C4H11NBr2 (Pnma): theory against experiment

Volume. In the lab it is 10.80 Å³/atom (115 K, diffraction). Calculations give 10.48 Å³/atom with r2SCAN+rVV10.